With DFT-PBEsol, we obtain for Ba2ZnBi2 in Ibam (-1.2% uniaxial strain along [010]) (remark: doubtful: the gap is so narrow that the bands may be crossed or inverted) a computed smallest direct gap of 0.275 eV. Calculations on YIn3Sc2N6 in P3m1, No. 156 with GW (G₀W₀@r2SCAN) yield a computed smallest direct gap of 2.344 eV. With HSE06+D3(BJ), we obtain for Se (elemental selenium) in C2/c, No. 15 a computed smallest direct gap of 1.306 eV. In the lab, Se (P3221) shows a smallest direct gap of 1.95 eV (at an unstated temperature). With B1WC, we obtain for o-hafnium(IV) oxide in Pca2_1, No. 29 a computed smallest direct gap of 6.058 eV. In the lab, HfO2 (monoclinic, P21/c) shows a smallest direct gap of 5.61 eV (powder, 300 K, diffuse reflectance). Calculations on GaCoO3 in P6_3/mmc, No. 194 with DFT-HSE06 yield a computed smallest direct gap of 4.160 eV and a median energy of the optical transitions of 7.508 eV. With MN15-L, we obtain for Mg4CdHgS6 in P1 (on the lattice of Mg4CdHgSe6) a computed smallest direct gap of 2.293 eV. Calculations on MgPbS2 in P3m1, No. 156 (pressure: 4 GPa) with DFT-r2SCAN yield a computed smallest direct gap of 1.530 eV. With DFT-HSE06, we obtain for Al3Ga2In2Sb7 in R3m, No. 160 a computed smallest direct gap of 0.569 eV. Calculations on C2HgN2O2 in Cmce with B1WC yield a computed smallest direct gap of 4.970 eV. Experimentally, it has an optical gap of 4.4 eV (optical measurement). Calculations on AlCoMnTa in F-43m, No. 216 ((110) plane strained biaxially by +0.8%) with HSE03 yield a computed smallest direct gap of 1.208 eV. With rVV10, we obtain for Sc2SeTe2 in R-3m, No. 166 a computed smallest direct gap of 0.950 eV. With HSE06@PBE, we obtain for CaSr3Se4 in Pm-3m, No. 221 a computed smallest direct gap of 3.092 eV. With DFT-HSE06, we obtain for Zn3HgSTe3 in R3m, No. 160 a computed smallest direct gap of 0.551 eV. With GLLB-SC, we obtain for SnBeLi2Se4 in I-4, No. 82 (pressure: 1.5 GPa) a computed smallest direct gap of 3.384 eV. With DFT-HSE06, we obtain for Sr2B2SiO7 in P-42_1m, No. 113 a computed smallest direct gap of 7.095 eV. Calculations on Rb4Te3Se in Pm, No. 6 with rMS-RPBEl yield a computed smallest direct gap of 1.365 eV. Calculations on SnGe3Se2Te2 in R3m (-2.25% uniaxial strain along [1-100]) with N12 yield a computed smallest direct gap of 0.473 eV. With optB88-vdW, we obtain for Zr3HfO8 in I-42m, No. 121 ((100) plane strained biaxially by +1.5%) a computed smallest direct gap of 4.207 eV. With SCAN0, we obtain for RbAgHgSe2 in I-4m2 a computed smallest direct gap of 1.642 eV. Calculations on B4As3P in P-43m, No. 215 with DFT (LDA) yield a computed smallest direct gap of 1.140 eV. With GW (G₀W₀@PBE), we obtain for PdSBr in C2/m (+3% biaxial strain in the (001) plane) a computed smallest direct gap of 1.813 eV. Calculations on Cd2Mg2RbKCs2Sb4 in Fmm2, No. 42 with M11 yield a computed smallest direct gap of 4.896 eV. With RS-DDH, we obtain for KNbO3 (potassium metaniobate) in Amm2, No. 38 (pressure: 10 GPa) a computed smallest direct gap of 4.182 eV. With DFT-HSE06, we obtain for GaInB4As6 in Cm, No. 8 a computed smallest direct gap of 1.116 eV. Calculations on Ruddlesden–Popper Sr3Ti2O7 in I4/mmm (-0.75% biaxial strain in the (100) plane) with DFT-PBEsol yield a computed smallest direct gap of 2.152 eV. Calculations on YBiC3N6 in Cm with vdW-DF-C09 yield a computed smallest direct gap of 2.115 eV. With r2SCAN+D3(BJ), we obtain for RuN3O3I in P6_3mc, No. 186 (at the lattice parameters of RuN3O3Br) a computed smallest direct gap of 1.017 eV. With r2SCAN+D4, we obtain for C8H4N2S2 in P2_1/c, No. 14 (pressure: 1.5 GPa) a computed smallest direct gap of 2.997 eV. With B1WC, we obtain for γ-selenious anhydride in Pmc2_1, No. 26 a computed smallest direct gap of 5.136 eV. With SCAN, we obtain for ZnMgPI in Pmm2, No. 25 a computed smallest direct gap of 2.495 eV. With r2SCAN+D3(BJ), we obtain for 87R-SiC in R3m (+2.4% biaxial strain in the (11-20) plane, other dimensions held) a computed smallest direct gap of 3.398 eV. Experimentally, unstrained SiC (cubic, F-43m) has a smallest direct gap of 6.0 eV (300 K). Calculations on HfSn2SiO8 in Pmmn with AM05 yield a computed smallest direct gap of 1.929 eV.